DFT-PBEsol gives GeMo3C3Sn (space group Amm2) a DOS within ~0.2 eV of EF of 0.387 states/eV per atom. DFT-r2SCAN gives the cesium sodium zinc fluoride Cs2NaZnF6 (space group Fm-3m) an average volume per atom of 16.5 Å3/atom. PET-MAD-S 1.6 (machine-learned potential) gives the lanthanum aluminum silicide La2AlSi2 (space group Immm) a VRH shear modulus G of 41.86 GPa, a Hill-averaged Young's modulus of 103.2 GPa, a ν_VRH of 0.232, a vL (polycrystal) of 4.831 km/s, a transverse sound velocity vt of the polycrystalline aggregate of 2.853 km/s and an elastic Debye temperature θD of 329.4 K. DFT-PBEsol predicts that ordered RbSrAs0.5Sb0.5 (space group P4mm) has a calculated smallest direct gap of 1.034 eV. PET-OMat-S (machine-learned potential) predicts that K2ZnCl4 (space group I4/mmm) has a ΔHf of -1.74 eV atom⁻¹. DFT-r2SCAN gives V2SiSb3 (space group P-4m2) (constrained to the Ti2SiSb3 lattice) a DOS within ~0.2 eV of EF of 0.519 states/eV per atom, a ħω_p (directional average) of 2.416 eV, an intraband plasma frequency ωp (E ∥ ab) of 2.630 eV, an intraband plasma frequency ωp (E ∥ c) of 1.917 eV, a (ρλ)_avg over directions of 26.68 10⁻¹⁶ Ω m² and an in-plane ρ0 × λ (⊥ c) of 22.05 10⁻¹⁶ Ω m². DFT-HSE06 predicts that Cd3In2GaP3Se3 (space group Cm) has a max. Γ phonon freq. (computed cell) of 347.5 1/cm and a mixing energy relative to CdInPSe and CdGaPSe in the R3m structure of -2.336 meV/atom. DFT-PBEsol gives the barium iridium oxide BaIrO2 (space group Cmcm) an average volume per atom of 16.8 Å3/atom. DFT (LDA) gives Ga3AlP2Sb2 (space group Cmm2) a ΔHf of -0.23 eV atom⁻¹. DFT-PBEsol predicts that ordered In0.2Ga0.8As0.4Sb0.6 (space group Imm2) (biaxially strained by +2% in the (001) plane) has a wavenumber of the lowest-lying optical phonon at the Brillouin zone centre (negative if imaginary) of 41.96 1/cm. DFT-HSE06 gives the barium lanthanum hydride BaLaH5 (space group C2/c) a calculated VBM–CBM gap of 2.56 eV. HSE06+D3 predicts that indium monoselenide (InSe) (space group R-3m) has a wavenumber of the lowest-lying optical phonon at the Brillouin zone centre (negative if imaginary) of 40.80 1/cm. DFT-HSE06 gives MgIn2Se4 (space group I-42m) (+1.6% biaxial strain in the (110) plane) an εzz (z normal to the (110) plane) of -0.588 %. SevenNet-l3i5+D3(BJ) (machine-learned potential) predicts that Tl4H4TeSe3 (space group P1) (remark: doubtful) has a bulk elastic modulus of 20 GPa. DSH predicts that GaAl2N3 (space group Cmc21) (on the lattice of InAl2N3) has a calculated VBM–CBM gap of 4.38 eV. Measurements on GaAl2N3 (alloy, P63mc) find a band gap of 4.87 eV (film, optical transmittance and reflectance). HSE06+BSE gives Ba2MgS2Br2 (space group I4/mmm) (biaxially strained by +2% in the (100) plane) an EB of the lowest-lying direct exciton of 0.511 eV and a RI at 589 nm (incl. excitons) of 2.169.